Computed values

aluminum chloride (space group C2/m, monoclinic), -1% biaxial strain in the (001) plane / PBE+D3(BJ) / volume: 21.9 Å³/atom [experiment: unstrained AlCl3 (C2/m): volume 22.09 Å³/atom (diffraction)]
rhombohedral intermetallic PtNi$_{3}$Al$_{4}$ (space group R3), uniaxial strain ∥ [0001]: -1% / GGA-PBEsol / volume: 12.6 Å³/atom